Calculated properties

With PBEsol0, we obtain for LiInS<sub>2</sub> [No. 166] a calculated E<sub>g</sub> (direct) of 3.481 eV. Experimentally, LiInS2 (Pna21) has a band gap of 3.57 eV (298 K). With rev-vdW-DF2, we obtain for Cd<sub>3</sub>Zn<sub>2</sub>Se<sub>2</sub>Te<sub>3</sub> [No. 44] a CBM effective mass of 0.05 m_0. With PET-OMat-S (machine-learned potential), we obtain for Ni<sub>2</sub>CuGa [No. 119] an E<sub>f</sub> of -0.21 eV/atom. With DFT (PBEsol), we obtain for Si<sub>2</sub>SeS<sub>3</sub> [No. 5] an ε<sub>∞</sub> (isotropic average) of 5.806, a lattice thermal conductivity (κ<sub>xx</sub> + κ<sub>yy</sub> + κ<sub>zz</sub>)/3 at 300 K of 7.628 W/(m·K), an average κ<sub>L</sub> at 300 K (isotopically pure) of 7.822 W/(m·K) and a n<sub>∞</sub> (orientational average) of 2.410. With DFT (PBEsol), we obtain for La<sub>2</sub>Au<sub>2</sub>S<sub>5</sub>O [No. 1] a bulk modulus of 63 GPa. With DFT (r2SCAN), we obtain for Cs<sub>4</sub>AsI [No. 166] a unit-cell edge length a of 6.381 Å, a c-axis lattice parameter of 30.10 Å, a density ρ of 3.442 g/cc, an average nearest-neighbor distance ⟨d<sub>NN</sub>⟩ of 3.641 Å and an average distance from As to its 8 nearest neighbors of 3.689 Å. Calculations on GeO<sub>2</sub> [No. 141] with DFT (PBEsol) yield a static dielectric constant κ of 11.8. In the lab, GeO2 (P42/mnm) shows a static permittivity of 14.5 (single crystal, in the basal plane, infrared reflectance). With DFT (PBEsol), we obtain for CaZn2PCl3 [Pm] (remark: without LO-TO splitting) a highest-frequency Γ mode without LO–TO splitting of 372 cm⁻¹. With AM05, we obtain for ScZr<sub>2</sub>PdCu<sub>2</sub>Al<sub>3</sub> [No. 38] an atomic volume of 16.6 A^3/atom. With PET-MAD-S 1.6 (machine-learned potential), we obtain for Tl<sub>2</sub>SCl<sub>6</sub> [No. 71] an E<sub>f</sub> of -0.72 eV/atom. With PET-OMat-S (machine-learned potential), we obtain for Pt<sub>2</sub>SiGe<sub>2</sub> [No. 8] a bulk modulus of 88 GPa. Calculations on Ba<sub>2</sub>SrRuSe<sub>6</sub> [No. 148] with HISS yield a calculated energy gap of 0.00 eV. Calculations on BaPtZnIn [No. 160] (under uniaxial strain of +0.75% in the [0001] direction) with HSE12s+SOC yield a calculated energy gap of 0.00 eV. Calculations on MgNbNi<sub>2</sub> [No. 123] with DFT (r2SCAN) yield a lowest zone-center optical phonon frequency (negative if imaginary) of 150.4 cm⁻¹. With hybrid DFT (HSE06), we obtain for Tl<sub>2</sub>PdO<sub>2</sub> [No. 36] (remark: doubtful: it relaxed to a cell whose proportions differ from the given one's by over 8%) an atomic volume of 21.8 A^3/atom. With SevenNet-l3i5 (machine-learned potential), we obtain for Ir<sub>2</sub>NiSi<sub>6</sub> [No. 164] an atomic volume of 15.0 A^3/atom. With DFT (r2SCAN), we obtain for ScCu<sub>2</sub>Ga [No. 123] a product of resistivity and electron mean free path in the ab plane of 12.31 10⁻¹⁶ Ω m² and a c-axis resistivity–mean free path product of 14.06 10⁻¹⁶ Ω m². Calculations on RbBaHgBi [No. 216] with DFT (PBEsol) (remark: doubtful) yield a static dielectric constant κ of 31.6. Calculations on Na4Br2IClF4 [Amm2] with DFT (LDA) yield an E<sub>f</sub> of -2.06 eV/atom. Calculations on AgPbIrH6 [P3m1] with DFT (LDA) (remark: doubtful: it includes the strain energy of another functional's geometry) yield an E<sub>f</sub> of -0.01 eV/atom. Calculations on BaSrSi [No. 216] with M05-2X yield a calculated E<sub>g</sub> (direct) of 2.157 eV. Calculations on Y2ScAlN4 [Pmmm] with WC yield a calculated energy gap of 0.34 eV. Calculations on Au<sub>2</sub>AgIn<sub>2</sub>Sn [No. 115] with WC yield an electronic density of states near the Fermi level (within about 0.2 eV) of 0.330 states/eV per atom. With DFT (r2SCAN), we obtain for K<sub>2</sub>TlInI<sub>4</sub> [No. 10] a ⟨d⟩ from the K site to its 6 NNs of 3.536 Å.